First-principles data

Crystal  Symmetry  System  Functional  Remark  Result  observed
BaPt2Ge2  No. 129  -  r2SCAN+rVV10  -  ΔE_f -0.8 eV atom⁻¹  -
Mg2Ru2BeB  No. 22  -  r2SCAN meta-GGA  -  theoretical density 5.44 g/cm^3; signed distance to the hull of all other phases (positive above) 181 meV atom⁻¹; cohesive energy E_c 4.45 eV atom⁻¹; Fermi-level density of states 0.29 per eV per atom  -
rhombohedral LaOF  R-3m  -  r2SCAN meta-GGA  -  highest zone-centre vibrational wavenumber excluding the longitudinal-optical (LO) shift 451 cm-1; dominant Raman peak position (120–400 cm⁻¹ window) 372 cm-1; differential Raman cross-section per unit volume of the most intense peak between 120 and 400 cm⁻¹ 216.6 10⁻⁹ per cm and steradian; combined scattering efficiency of all Raman peaks from 120 to 400 cm⁻¹ (longitudinal optical phonons omitted) 353.0 10⁻⁹ per cm and steradian; area of the most intense Raman band in the 120–400 cm⁻¹ range as a percentage of the full-spectrum area 51 %  -
antiperovskite Y3SnC  -  -  r2SCAN meta-GGA  -  theoretical density 5.66 g/cm^3; signed distance to the hull of all other phases (positive above) -33 meV atom⁻¹; cohesive energy E_c 5.43 eV atom⁻¹; Fermi-level density of states 0.44 per eV per atom  -
LiMg2Ga2  P4/mbm  -  r2SCAN meta-GGA  -  spectral width of the hyperbolic region 0.00 eV; CIELAB chroma 2; perceptual lightness L* 88; color coordinate a* 2; CIE 1976 colour parameter b* 0.00; smallest eigenvalue of the plasma frequency tensor 4.62 eV  -
Ba(OCN)I  Pnma  -  r2SCAN+rVV10  -  maximum Brillouin figure of merit n⁷p²/(ρv) 251.8 10⁻⁹ m² s/kg; pressure derivative of the average refractive index (dn/dP) 17.88 10⁻³ per GPa; maximum stress-optic coefficient 7.1 per TPa; largest longitudinal-mode acousto-optic figure of merit 11.56 10⁻¹⁵ s³/kg  -
ThRu2Sn2  No. 139  element: Sn  PBEsol, harmonic  -  lowest Γ-point optical phonon frequency (PBEsol, negative if imaginary) 36 cm-1; PBEsol maximum zone-center phonon frequency without the nonanalytic term 263 cm-1; lowest cell-doubling zone-boundary phonon frequency from PBEsol (imaginary frequencies given as negative) -38 cm-1; largest imaginary phonon frequency from PBEsol (shown as negative, 0 if none) -38 cm-1; maximum lattice vibrational frequency at the PBEsol level 266 cm-1  -
CsAcGeTe4  P21  -  r2SCAN meta-GGA  -  theoretical density 5.32 g/cm^3; signed distance to the hull of all other phases (positive above) -16 meV atom⁻¹; cohesive energy E_c 3.55 eV atom⁻¹  -
CdNiF6  No. 149  temperature: 300  r2SCAN+U  -  largest eigenvalue of κ_lat (r2SCAN, phonon BTE, T = 300 K) 3.66 W m-1 K-1; κ_lat along the lowest-conductivity axis (T = 300 K, BTE, r²SCAN) 1.88 W m-1 K-1; max-to-min anisotropy ratio of the phonon thermal conductivity at 300 K from r²SCAN BTE calculations 1.95; isotropic average of the lattice thermal conductivity tensor at 300 K without isotopic disorder (phonon Boltzmann equation, r2SCAN meta-GGA) 2.48 W m-1 K-1; average frequency-normalised phonon broadening at 300 K at the r2SCAN level 5.1 %; Λ at κ_cum/κ_L = 0.5 (r2SCAN phonon BTE, 300 K) 10.3 nm  -
MgRh4Al3  No. 123  -  r2SCAN meta-GGA  -  atomic volume 14 Å³ per atom  -
Li2Ni2TiO5  No. 5  -  derived from harmonic phonons (r2SCAN+U, with PBEsol+U's Born charges)  -  r2SCAN+U lattice heat capacity per unit volume at 298 K in the harmonic approximation 3.59 MJ/(m³·K)  -
ThCr2Si2-type YIr2Si2  -  -  r2SCAN+rVV10  -  theoretical density 10.81 g/cm^3; signed distance to the hull of all other phases (positive above) -97 meV atom⁻¹; cohesive energy E_c 7.00 eV atom⁻¹; Fermi-level density of states 0.35 per eV per atom  -
ZrO2 (zirconium(IV) oxide)  No. 137  -  r2SCAN meta-GGA  -  ΔE_f -3.7 eV atom⁻¹  ZrO2 (phase not stated): formation enthalpy = -266 kcal/mol
Ca2MgPt2  No. 71  -  r2SCAN meta-GGA  -  atomic volume 22 Å³ per atom  -
Bi2WO6 (bismuth tungsten oxide)  No. 42  -  HSE06 hybrid DFT  -  calculated E_g 3.8 eV  -
ThCr2Si2-type SrPd2Sb2  -  -  r2SCAN meta-GGA  -  theoretical density 7.59 g/cm^3; signed distance to the hull of all other phases (positive above) 12 meV atom⁻¹; cohesive energy E_c 3.83 eV atom⁻¹; Fermi-level density of states 0.36 per eV per atom  -
Ca3AsCl3  No. 221  -  r2SCANh  -  calculated E_g 2.8 eV  -
NaAgSc2O4  No. 164  temperature: 300  Boltzmann equation in PET-MAD (on a structure that the potential relaxed and DFT didn't)  -  directionally averaged lattice contribution to the thermal conductivity at 300 K (MLFF + BTE) 11.00 W m-1 K-1; BTE-calculated κ_latt in the direction of easiest heat flow at 300 K (ML interatomic potential) 14.50 W m-1 K-1; lattice contribution to the thermal conductivity at 300 K, minimized over direction (Boltzmann equation, ML interatomic potential) 3.90 W m-1 K-1; lattice thermal conductivity anisotropy ratio κ_max/κ_min at 300 K (BTE, machine-learned potential) 3.70; average isotopically pure lattice thermal conductivity at 300 K (BTE, machine-learning potential) 11.10 W m-1 K-1; mean ratio of phonon linewidth to phonon frequency at 300 K from the Boltzmann equation with MLIP force constants 2.8 %  -
NaBiTi2O6 (BNT)  No. 99  -  r2SCAN meta-GGA  -  calculated minimum direct band gap 2.67 eV  Na0.5Bi0.5TiO3 (alloy, R3c): optical gap = 3.03 eV (ceramic, direct-gap Tauc extrapolation, UV-visible Tauc plot)
BaSeO3  P21/m  -  r2SCAN+rVV10  -  net magnetization 0.0 μB/atom  -
RbICl4  No. 15  -  a fit to the RPA's screening (on r2SCAN's bands)  -  inverse range of the dielectric screening 1.21 Å⁻¹  -
MgNi4O5  No. 87  -  r2SCAN meta-GGA  -  net magnetization 0.0 μB/atom  -
Rb3AuSn4  No. 59  -  r2SCAN meta-GGA  or more  hole effective mass in the heaviest direction 50 m_e  -
Mg2GaBi2  P-3m1  -  GGA-PBEsol  -  ΔE_f 0.0 eV atom⁻¹  -
HoHg  No. 221  -  a learned potential, quasi-harmonic to first order, on a structure that the potential relaxed and DFT didn't  -  mean linear thermal expansivity at 300 K calculated with a machine-learned force field (MLFF) 12.1 10⁻⁶/K; average coefficient of linear thermal expansion between 300 and 1000 K from a machine-learned interatomic potential 12.2 10⁻⁶/K; Grüneisen parameter γ at 300 K (MLIP) 1.63; thermal pressure coefficient at 300 K from a machine-learning potential 2.75 MPa/K; a-axis CTE at 300 K (MLIP) 12.1 10⁻⁶/K; α_b (300 K, MLIP) 12.1 10⁻⁶/K  -
Pd3Ga  Pm-3m  -  DFT-LDA  -  ΔE_f -0.5 eV atom⁻¹  -
SrHgO2  No. 194  -  HSE06 hybrid DFT  -  net magnetization 0.0 μB/atom  -
BaBiPo3  No. 129  -  r2SCAN+rVV10  -  theoretical density 8.41 g/cm^3; signed distance to the hull of all other phases (positive above) 23 meV atom⁻¹; cohesive energy E_c 3.22 eV atom⁻¹; Fermi-level density of states 0.30 per eV per atom  -
BaMg2PbSn  P4/nmm  -  r2SCAN meta-GGA  -  300 K resistivity of 8-nm-wide square nanowires calculated with the r²SCAN functional 44.4 uOhm cm  -
LiCrTe2  No. 164  -  r2SCAN+rVV10  -  maximum local moment m_max 3.19 μ_B; J_s 0.00 T; ferromagnetic stabilization energy relative to the lowest competing magnetic order -4 meV per magnetic atom  ordered moment = 2.36 μB (for Cr, 4 K, neutron powder diffraction)
Ti2W4Tc  I4/mmm  -  r2SCAN meta-GGA  -  ρ(300 K) 10 uOhm cm  -
Zr2SnB2  No. 187  -  r2SCAN meta-GGA  -  calculated E_g 0.0 eV  -